crystal	space group	system	theory	remark	result	lab value
WO3	P-421m	-	PBE	-	volume 14.3 Å3/atom	WO3 (P21/c): volume 13.24 Å³/atom (diffraction)
SrPbTi2O6	I-42m	-	PBEsol	without LO-TO splitting	highest optical phonon frequency at Γ 804 cm^-1	-
CrCuNI	No. 160	-	LDA	not the ground state	volume 16.7 Å3/atom	-
rock-salt indium nitride	No. 225	-	PBEsol	-	unit-cell parameter a 4.650 Å; volumetric mass density 8.509 g/cm^3; average nearest-neighbor distance 2.325 Å	InN (wurtzite, P63mc): density 6810 kg/m³ (300 K)
CrB-type CaSi	Cmcm	at 6 GPa	PET-OMat-S (machine-learned potential)	-	min. optical phonon freq. at Γ (imag. as negative) 169.8 cm^-1	-
Ni-Ag compound NiAg3	No. 221	-	PBE	-	bulk modulus B 108 GPa	-
platinum nickel silicide PtNiSi4	No. 166	-	MS2	-	electronic DOS in a window of about ±0.4 eV centered on the Fermi energy 0.267 states/eV per atom	-
LiCo6B4	P-6m2	on the lattice of LiCo6P4	PBE	doubtful: a control may not isolate what it is meant to, or may not be quite as described	magnetic moment per atom 0.42 μB per atom	-
K2SnBr6	P21/c	-1.5% biaxial strain in the (001) plane	HSE06@PBE	-	theoretical lowest direct bandgap 2.843 eV	-
GeSi2	No. 164	(0001)-plane biaxial strain: +3.6%	GFN1-xTB (tight binding)	-	total energy per atom referenced to zero strain 27.46 meV/atom; direction-averaged in-plane stress σ_ip (positive for tension) 4.951 GPa	-
Au-Pd-In-Sn compound Au3Pd3In2Sn	No. 156	-	PBE	-	electronic DOS in a window of about ±0.2 eV centered on the Fermi energy 0.312 states/eV per atom	-
fcc platinum	-	-	GFN1-xTB (tight binding)	-	volume 17.3 Å3/atom	volume 15.09 Å³/atom (diffraction)
SnGeO4	Cmmm	+1.5% uniaxial strain along [100]	CHGNet 0.3.0 (machine-learned potential)	-	total energy per atom referenced to zero strain 2.193 meV/atom; axial stress under uniaxial loading (tensile positive) 4.063 GPa	-
tungsten molybdenum vanadium sulfide WMo2VS8	No. 44	(010)-plane biaxial strain: -2.4%	GFN1-xTB (tight binding)	doubtful: it relaxed to a cell whose proportions differ from the given one's by over 8%	volume 16.2 Å3/atom	-
galena (lead sulfide)	No. 225	-	PBEsol	-	volume 25.7 Å3/atom	volume 25.91 Å³/atom (150 K, diffraction)
ordered TaAs0.5P0.5	No. 187	-	SevenNet-0 (machine-learned potential)	without LO-TO splitting	highest optical phonon frequency at Γ 301 cm^-1	-